Calculated properties

AlFeBi2O6 (R-3, rhombohedral), +2% biaxial strain in the (0001) plane, other dimensions held; DFT-PBE; net magnetic moment μ: 0.50 μ_B/atom
CuNaS (P4/nmm, tetragonal), +1% biaxial strain in the (001) plane; PET-MAD-S 1.6 (machine-learned potential); lowest Γ-point phonon frequency excluding acoustic modes (imaginary reported as negative): 89.49 1/cm
In3PSb2 (Imm2, orthorhombic), +1.5% uniaxial strain along [100], other dimensions held; MACE-MPA-0 (machine-learned potential); E(ε) − E(0): 1.780 meV atom⁻¹; stress along the uniaxial loading direction (positive for tension): 1.153 GPa
Cr2CN (P-6m2, hexagonal), -1.2% biaxial strain in the (10-10) plane; DFT-PBEsol; D(E) averaged from about 0.2 eV below to about 0.2 eV above E_F: 0.450 states/eV per atom; E(ε) − E(0): 6.742 meV atom⁻¹; ⟨σ_∥⟩ (tension positive): -11.39 GPa
SbAlPAs (P3m1, trigonal); PET-OMAD-S (machine-learned potential); cell volume per atom: 26.5 Å^3/atom
Cr3Hf2CN4 (R-3m, rhombohedral); DFT-r2SCAN; D(E) averaged from about 0.2 eV below to about 0.2 eV above E_F: 0.187 states/eV per atom; spin polarization ratio near the Fermi energy: 12.80 %; largest on-site spin moment: 2.888 Bohr magnetons
SnTi2CGe2 (P3m1); r2SCAN+rVV10 (remark: doubtful: it includes the strain energy of another functional's geometry); formation energy from the elements: 0.20 eV atom⁻¹
PtHfSi (F-43m, cubic); GW (G0W0 from PBE); calculated E_g: 1.63 eV
CuAuP (P4/nmm, tetragonal); PET-OMat-S (machine-learned potential); cell volume per atom: 16.2 Å^3/atom
Ni2PdZrSi4 (Pm, monoclinic), +4.5% biaxial strain in the (001) plane, other dimensions held; DFT-PBE; D(E) averaged from about 0.4 eV below to about 0.4 eV above E_F: 0.464 states/eV per atom
Co2IrTiSi4 (Pm, monoclinic), at 16 GPa; DFT-PBEsol; D(E) averaged from about 0.2 eV below to about 0.2 eV above E_F: 0.654 states/eV per atom
Fe2Ba2OS2F2 (I4/mmm, tetragonal); PET-OMat-S (machine-learned potential); cell volume per atom: 19.0 Å^3/atom [expt.: volume 18.03 Å³/atom (diffraction)]
L12 LuAl3 (Pm-3m), +2% biaxial strain in the (001) plane; DFT-PBE; lowest Γ-point phonon frequency excluding acoustic modes (imaginary reported as negative): 148.8 1/cm
BiCuOTe (P4/nmm, tetragonal), -1% biaxial strain in the (001) plane; DFT-PBEsol (remark: doubtful); D(E) averaged from about 0.2 eV below to about 0.2 eV above E_F: 0.109 states/eV per atom
In2AlAs3 (P3m1); B3LYP; calculated smallest valence-to-conduction band gap at the same k-point: 1.448 eV
Ge3N4 (I-43d, cubic); DFT-PBEsol; density: 5.766 g/cm^3; mean distance to the closest neighbouring atom: 1.848 Å; unit cell dimension a: 6.808 Å; mean Ge-site bond distance (CN = 8): 2.516 Å [expt.: Ge3N4 (rhombohedral, R-3): density 5.25 g/cm³ (pycnometry)]
Cd2PCl (P4mm); rev-vdW-DF2 (remark: doubtful); hole effective mass (harmonic mean over directions): 1.049 mₑ
Zn3HgS4 (P-4m2, tetragonal); DFT-r2SCAN; cell volume per atom: 21.0 Å^3/atom
L12 NiAu3 (Pm-3m); PET-OMat-S (machine-learned potential); cell volume per atom: 16.2 Å^3/atom
ZnCs3Cl5 (I4/mcm, tetragonal), +1% uniaxial strain along [100]; DFT-PBEsol; E(ε) − E(0): 0.091 meV atom⁻¹; stress along the uniaxial loading direction (positive for tension): 0.128 GPa
SnHfSe4 (Cmmm, orthorhombic); MACE-MPA-0 (machine-learned potential); cell volume per atom: 27.1 Å^3/atom
double perovskite Cs2AgInBr6 (Fm-3m); AM05; cell volume per atom: 33.2 Å^3/atom
CoTaZrSi2 (I-4m2, tetragonal), -1% biaxial strain in the (001) plane; DFT-PBE; cell volume per atom: 15.8 Å^3/atom
GaVC2 (P3m1), +1.5% uniaxial strain along [0001]; DFT-PBEsol; calculated E_g: 0.00 eV
ZnTe, +2.25% biaxial strain in the (001) plane; DFT-PBE; calculated smallest valence-to-conduction band gap at the same k-point: 0.903 eV [expt.: unstrained ZnTe (zincblende, F-43m): band gap 2.28 eV (300 K)]
Zn5CuO6 (Cm, monoclinic); DFT-PBE; cell volume per atom: 12.3 Å^3/atom
Sn3Ge4Te7 (C2/m, monoclinic); PET-MAD-S 1.6 (machine-learned potential); lowest Γ-point phonon frequency excluding acoustic modes (imaginary reported as negative): -70.51 1/cm
WCrN2 (R-3m, rhombohedral), on the lattice of CrNbN2; DFT (LDA); D(E) averaged from about 0.2 eV below to about 0.2 eV above E_F: 0.692 states/eV per atom; average v_F: 4.427 10⁵ m/s; spin polarization ratio near the Fermi energy: 4.48 %; largest on-site spin moment: 1.915 Bohr magnetons
AgCuK4P2 (C2/m, monoclinic), +1% biaxial strain in the (100) plane; DFT-PBE; hole effective mass (harmonic mean over directions): 1.927 mₑ
TiW3 (Ama2); DFT-PBE; cell volume per atom: 16.3 Å^3/atom
Al3AsSb2 (P3m1, trigonal); PBE0; calculated smallest valence-to-conduction band gap at the same k-point: 1.663 eV
CuO2 (Fd-3m), at 8 GPa; DFT-PBE; net magnetic moment μ: 0.32 μ_B/atom